compound  space group  system  method  remark  result  experiment
Zr₄C₃O  R3̄m, rhombohedral  -  r2SCAN  -  volume 12.9 Å³ per atom  -
Zn2InAs2  I4/mmm  -  PET-OMAD-S (machine-learned potential)  -  volume 19.9 Å³ per atom  -
NaAlSiTe₄  I4̄, tetragonal  -  HSE06  -  electron effective mass 2.25 electron masses  -
C₂₀H₁₆Br₄FeS₈Se₈  P1̄, triclinic  (010) biaxial strain, ε = -1.6%  HSE06+D3(BJ)  -  magnetic moment 0.09 μB per atom  -
Mo-Pt compound Mo₆Pt₇  R3̄m, rhombohedral  -  EAM (force field)  doubtful: the cell is unstable against strain in DFT  shear modulus (Hill average) 79.43 GPa; Young's modulus (Hill average) 214.2 GPa; elastic constant C11 366.2 GPa; elastic constant C12 196.0 GPa; elastic constant C13 169.9 GPa; elastic constant C33 322.4 GPa  -
B2 PtAl  Pm3̄m, cubic  -  mBEEF  -  volume 14.0 Å³ per atom  -
Pu2O2S  P-3m1  -  MACE-MPA-0 (machine-learned potential)  -  volume 17.4 Å³ per atom  volume 18.13 Å³/atom (diffraction)
C₁₀H₁₄MgN₄O₈  P1̄, triclinic  -  rVV10  -  volume 9.3 Å³ per atom  volume 9.69 Å³/atom (293 K, diffraction)
MgHg₃Se₃Te  P3m1, trigonal  -  PET-OMAD-S+D3(BJ) (machine-learned potential)  -  bulk modulus 50 GPa  -
Sc-Pd-Cu compound Sc₃Pd₂Cu  P3̄m1, trigonal  -  HISS  -  calculated band gap 0.00 eV  -
TaRh  P4/nmm  -  PBEsol  -  density of states within about 0.2 eV of the Fermi level 0.858 states/eV per atom  -
Fe6BGe2  P-62m  -  MACE-MPA-0 (machine-learned potential)  -  shear modulus (Hill average) 67.95 GPa; Young's modulus (Hill average) 178.1 GPa; elastic constant C11 224.6 GPa; elastic constant C12 113.8 GPa; elastic constant C13 128.1 GPa; elastic constant C33 221.2 GPa  -
Ta₄V₆GeSi  P3̄m1, trigonal  (0001) biaxial strain, ε = +1%  r2SCAN  -  strain normal to the (0001) plane -0.863 %  -
molybdenum iron telluride (MoFe₃Te₄)  P4̄3m, cubic  -  MACE-MPA-0 (machine-learned potential)  -  shear modulus (Hill average) 11.73 GPa; Young's modulus (Hill average) 28.71 GPa; elastic constant C11 29.34 GPa; elastic constant C12 11.33 GPa; elastic constant C44 14.00 GPa; Poisson's ratio (Hill average) 0.224  -
Y-Hg-Al compound YHg₂Al₂  I4/mmm, tetragonal  -  r²SCAN+SOC  -  density of states within about 0.2 eV of the Fermi level 0.220 states/eV per atom  -
iron cobalt boride (Fe₂CoB₂)  P4/mbm, tetragonal  -  PBEsol  -  volume 8.3 Å³ per atom  -